Pt2GeSi2 (P63/mmc) by MACE-MPA-0 (machine-learned potential) (remark: without LO-TO splitting) => maximum zone-center phonon frequency (no LO-TO splitting) 317 1/cm
orthorhombic MoNbS4 (Pmma, no. 51) by HSE06+D3(BJ) => DOS within ~0.4 eV of EF 0.327 states/eV per atom
hexagonal Ru9Pt (P-6m2, no. 187) by PET-OMat-S (machine-learned potential) (remark: without LO-TO splitting) => maximum zone-center phonon frequency (no LO-TO splitting) 260 1/cm
hexagonal delafossite ScCuO2, +3% shear strain between [11-20] and [1-100] by HSE06 => mean distance to the closest neighbouring atom 1.904 angstrom, shortest O–X distance (X in the first shell) 1.836 angstrom, longest O–X distance (X = first-shell neighbor) 1.836 angstrom
tetragonal Fe7Pt2Co5 (P4/mmm, no. 123), at 12 GPa by PBEsol+DMFT => largest persistent d-electron local moment in the paramagnet 2.207 μ_B, largest instantaneous d-shell moment m_inst 2.583 μ_B
orthorhombic LaCoIr (Imma, no. 74), at 10 GPa by MACE-MPA-0 (machine-learned potential) (remark: without LO-TO splitting) => maximum zone-center phonon frequency (no LO-TO splitting) 221 1/cm
rhombohedral Ag3In2Sn3 (R-3m, no. 166) by HSE06 (remark: doubtful: it relaxed to a cell whose proportions differ from the given one's by over 8%; without LO-TO splitting) => maximum zone-center phonon frequency (no LO-TO splitting) 178 1/cm
tetragonal CoNi2Zn (P4/mmm, no. 123) by LDA => B0 218 GPa
monoclinic Sn3SSe5 (Cm, no. 8) by r²SCAN+rVV10 => average Sn-site bond length (6 nearest neighbors) 2.692 angstrom
Pd6FeAl2 (Fmmm) by SevenNet-0 (machine-learned potential) (remark: doubtful: it relaxed to a cell whose proportions differ from the given one's by over 8%) => heat of formation -0.59 eV/atom
Hf2ZrVN4 (Pmmm) by optB86b-vdW (remark: doubtful: it includes the strain energy of another functional's geometry) => heat of formation -1.75 eV/atom
LaLiCdAs2 (P3m1), -0.75% biaxial strain in the (0001) plane by PBEsol => mean atomic volume 23.0 A^3/atom
tetragonal KMnF3 (I4/mcm, no. 140), +3% uniaxial strain along [001] by HSE12 (remark: not the ground state) => net spin moment 1.00 μB/atom
orthorhombic CdZn3S2Se2 (Cmm2, no. 35), on the lattice of PbZn3S2Se2 by PBEsol => B0 45 GPa
triclinic C5H7N11O6 (P-1, no. 2), at 4 GPa by rVV10 => longest H–X distance (X = first-shell neighbor) 1.079 angstrom, (V − V0)/V0 -12.57 %
EuCuSF (P4/nmm), -1% uniaxial strain along [001] by r2SCAN => largest local spin magnetic moment μ_spin 6.563 μ_B, E(ε) − E(0) 0.319 meV atom⁻¹, axial stress under uniaxial loading (tensile positive) -0.718 GPa
Co6PdFe (Pmm2) by PBEsol+DMFT => calculated bandgap 0.00 eV
KFeAlH6 (P312) by MACE-MPA-0 (machine-learned potential) => mean atomic volume 10.4 A^3/atom
Zn2Cd2SSeTe2 (Amm2), -2.4% biaxial strain in the (001) plane, other dimensions held by Stillinger-Weber (force field) => E(ε) − E(0) 14.05 meV atom⁻¹, mean in-plane stress (negative in compression) -3.734 GPa
triclinic Mg3ZnHg2S4Se2 (P1, no. 1) by GW (G0W0@r²SCAN) => calculated bandgap 2.80 eV
NbMnNi2 (I4/mmm) by PBEsol => heat of formation -0.18 eV/atom
RbBiSTe (R3m) by PBEsol => elastic stiffness coefficient c33 53.12 GPa, elastic stiffness coefficient c44 20.47 GPa, VRH Poisson's ratio 0.269, polycrystalline longitudinal elastic wave velocity vl 3.145 km/s, transverse wave speed cT in a polycrystalline solid 1.768 km/s, elastic Debye temperature θD 183.3 K
monoclinic BaMg2Si2O7 (C2/c, no. 15), +1% uniaxial strain along [100] by PET-OMAD-S (machine-learned potential) => mean atomic volume 13.2 A^3/atom [measured: unstrained BaMg2Si2O7 (C2/c): volume 13.19 Å³/atom (diffraction)]
tetragonal Cs3InF6 (I4/mmm, no. 139) by PBEsol => strong optical absorption onset E_onset at 10 μm⁻¹ 6.219 eV, reflectivity R(λ = 589 nm) 4.853 %, n(589 nm) 1.565, 589 nm extinction coefficient 0.000, 193 nm extinction coefficient 0.195